the barium strontium sulfide BaSrS2 (space group R-3m, No. 166) was studied in r2SCAN meta-GGA, where its average volume per atom equals 30.3 A^3/atom.
Li7Zn5Ge3 (space group Fmm2) was studied in r2SCAN meta-GGA, where its average volume per atom equals 14.8 A^3/atom.
Within DFT (PBEsol), LaLi2Se2I (space group P-3m1, No. 164) is found to have a PBEsol percentage of the other modes' thermal expansion cancelled at 300 K by phonons that stiffen on expansion of 0.0 % and a (∂T/∂P)_S at 300 K from PBEsol of 18.3 K/GPa.
Ba2NH (space group R-3m, No. 166) was studied in r2SCAN+rVV10, where its density ρ equals 5.11 g/cm^3 and its cohesive energy (E_coh) equals 3.61 eV atom⁻¹.
ZnTe2O5 (space group Pbcn, No. 60) was studied in r2SCAN meta-GGA, where its density ρ equals 5.68 g/cm^3, its energy relative to competing phases equals 25 meV atom⁻¹ and its cohesive energy (E_coh) equals 3.74 eV atom⁻¹.
CaPbHgF6 (space group P3m1) was studied in r2SCAN meta-GGA, where its net spin moment equals 0.00 μB/atom.
YbPdSn2 intermetallic (space group Cmcm, No. 63) was studied in r2SCAN meta-GGA, where its average volume per atom equals 22.6 A^3/atom. As measured, it has a volume of 22.63 Å³/atom (diffraction).
Pt5ZnP (space group P4/mmm) was studied in r2SCAN meta-GGA, where its minimum over directions of the r2SCAN phonon-limited resistivity ρ at 300 K equals 18.62 μΩ-cm, its maximum-to-minimum directional resistivity ratio from the r²SCAN functional equals 1.06, its phonon-limited electrical resistivity at 77 K from the Ziman formula equals 3.72 μΩ-cm, its phonon-limited (1/ρ)(dρ/dT) at T = 300 K from r2SCAN equals 0.352 % per K, its Drude momentum relaxation time at T = 300 K calculated with r²SCAN equals 13.5 fs and its Drude plasma frequency calculated with r2SCAN equals 4.37 eV.
olivine-type Mg2SiSe4 was studied in r2SCAN+rVV10, where its average volume per atom equals 23.1 A^3/atom.
Within a calculation of effective masses (r2SCAN on HSE06's structure, without spin-orbit coupling), CdTeO4 (space group P2/c, No. 13) is found to have an average hole effective mass (r2SCAN) of 2.17 m_0, an electron density-of-states effective mass of 0.27 m_0, an electron effective mass in the lightest direction of 0.23 m_0, an electron effective mass in the heaviest direction of 0.32 m_0, a splitting between the lowest and next conduction bands at the conduction band minimum of 3.48 eV and a density of states effective mass of holes m_dh of 2.00 m_0.
Within optB86b-vdW, 2H-NbLiSe2 is found to have a density ρ of 5.94 g/cm^3.
Within optB88-vdW, NbTiSe3S3 (space group Pm, No. 6) is found to have an enthalpy of formation of -0.90 eV atom⁻¹.
Within HSE06 hybrid DFT, the strontium uranium oxide Sr3UO6 (space group R3, No. 146) is found to have a calculated minimum direct band gap of 4.20 eV.
cubic TiPbO3 was studied in HSE06 hybrid DFT, where its calculated minimum direct band gap equals 2.73 eV.
Within r2SCAN meta-GGA, Cu2Al2Si3P7 (space group C2) is found to have an enthalpy of formation of -0.38 eV atom⁻¹.
the calcium copper hydride CaCu2H5 (space group Cmmm, No. 65) was studied in r2SCAN meta-GGA, where its net spin moment equals 0.00 μB/atom.
Within r2SCAN+rVV10, BrF3 (space group P212121, No. 19) is found to have a density ρ of 3.74 g/cm^3 and a cohesive energy (E_coh) of 1.99 eV atom⁻¹.
the praseodymium scandium rhodium oxide Pr4Sc5Rh7O24 (space group P1, No. 1) was studied in r2SCAN meta-GGA, where its density ρ equals 6.86 g/cm^3 and its energy relative to competing phases equals 61 meV atom⁻¹.
Within a calculation of effective masses (r2SCAN on HSE06's structure, without spin-orbit coupling), β-GaLiO2 is found to have an average hole effective mass (r2SCAN) of 1.95 m_0, an electron density-of-states effective mass of 0.42 m_0, an electron effective mass in the lightest direction of 0.41 m_0, an electron effective mass in the heaviest direction of 0.45 m_0, a splitting between the lowest and next conduction bands at the conduction band minimum of 3.43 eV and a density of states effective mass of holes m_dh of 2.46 m_0.
InPS4 (space group I-4) was studied in rev-vdW-DF2, where its density ρ equals 3.13 g/cm^3 and its energy relative to competing phases equals -1 meV atom⁻¹. Measurements on it find a density of 3.16 g/cm³ (tetragonal).
Within r2SCAN meta-GGA, Pb2SiO4 (space group C2, No. 5) is found to have a density ρ of 5.98 g/cm^3 and an energy relative to competing phases of 55 meV atom⁻¹. As measured, Pb2SiO4 (phase not stated) has a density of 7.6 g/cm³.
Ti2Au2Cd5 (space group I4/mmm) was studied in r2SCAN+rVV10, where its enthalpy of formation equals -0.20 eV atom⁻¹.
Within a calculation of effective masses (r2SCAN on HSE06's structure, without spin-orbit coupling), Na2TlAlS4 (space group I-4) is found to have a smallest principal effective mass of holes of 2.03 m_0, a m_h* along the heaviest direction of 2.05 m_0, an energy separation to the next band at the valence band maximum of 0.34 eV, a minimum vertical separation between the two lowest conduction bands near the CBM (r2SCAN) of 2.10 eV, a smallest energy separation to the next band among states near the valence band maximum of 0.16 eV and a magnitude of the exchange splitting of the conduction band edge of 0.00 eV.
UOI4 (space group I4/m) was studied in HSE06 hybrid DFT, where its calculated minimum direct band gap equals 1.54 eV.